Simulation summary

Crystal	Space group	System	Method	Result	experimental value
InGa₄P₅	Cm	-	PBEsol	unit cell dimension a 6.761 angstrom; unit cell dimension b 3.903 angstrom; lattice constant c 16.15 angstrom	-
lacunar spinel GaNb₄Se₈	-	-	PBEsol	unit cell dimension a 10.36 angstrom; volumetric mass density 6.408 g/cm3; average nearest-neighbor distance 2.489 angstrom; minimum distance between any two atoms 2.436 angstrom	a = 10.414 Å (lacunar spinel, high-temperature cubic, single crystal, 70 K, single-crystal synchrotron XRD)
HfZr₂N₃	P-3m1	Na_Hf center, 25% Na substitution	PBEsol	unit cell dimension a 3.212 angstrom; lattice constant c 7.855 angstrom; mean dopant–neighbour distance over the 6 closest atoms 2.333 angstrom; relative variation of the volume per atom 0.248 %	-
CdZnS₂	P-4m2	-	PBE	unit cell dimension a 3.999 angstrom; lattice constant c 5.749 angstrom; volumetric mass density 4.369 g/cm3; average nearest-neighbor distance 2.423 angstrom; mean separation ⟨d⟩ between sulfur and its 4 closest neighbors 2.465 angstrom	-
WTaS₄	P-6m2	-	rev-vdW-DF2	unit cell dimension a 3.244 angstrom; lattice constant c 12.28 angstrom	-
TiSeTe	-	I_Te center in a sheet, site fraction 1/12	PBE	unit cell dimension a 3.667 angstrom; out-of-plane distance between the outermost atoms 3.284 angstrom; mean dopant–neighbour distance over the 3 closest atoms 2.893 angstrom; relative variation of the area per atom 0.589 %	-
NbMoPd₂Si₂	Pmn2₁	-	PBE	unit cell dimension a 3.718 angstrom; unit cell dimension b 6.453 angstrom; lattice constant c 7.483 angstrom; volumetric mass density 8.471 g/cm3; average nearest-neighbor distance 2.487 angstrom; minimum distance between any two atoms 2.377 angstrom	-
WCrGe₂Si₂	Amm2	-	PBE	unit cell dimension a 4.570 angstrom; unit cell dimension b 4.573 angstrom; lattice constant c 7.959 angstrom; volumetric mass density 8.730 g/cm3; average nearest-neighbor distance 2.590 angstrom; minimum distance between any two atoms 2.563 angstrom	-
TaSnS₂	P6₃/mmc	-	PBE	unit cell dimension a 3.340 angstrom; lattice constant c 17.69 angstrom	a = 3.28 Å (powder, X-ray diffraction)
ZnAl2Se4	Fd-3m	-	PBEsol	unit cell dimension a 10.55 angstrom; volumetric mass density 4.924 g/cm3; average nearest-neighbor distance 2.475 angstrom; mean separation ⟨d⟩ between zinc and its 4 closest neighbors 2.445 angstrom	a = 10.61 Å (diffraction), density = 4.84 g/cm³ (spinel, metastable high-pressure phase, X-ray density)
In₃Al₂P₅	Imm2	-	PBE	unit cell dimension a 4.076 angstrom; unit cell dimension b 20.44 angstrom; lattice constant c 5.761 angstrom	-
TaNbAs₂	Imm2	Zr_Nb center, 20% Zr substitution	r2SCAN	unit cell dimension a 3.467 angstrom; unit cell dimension b 3.466 angstrom; lattice constant c 11.81 angstrom; mean dopant–neighbour distance over the 6 closest atoms 2.673 angstrom; relative variation of the volume per atom 1.435 %	-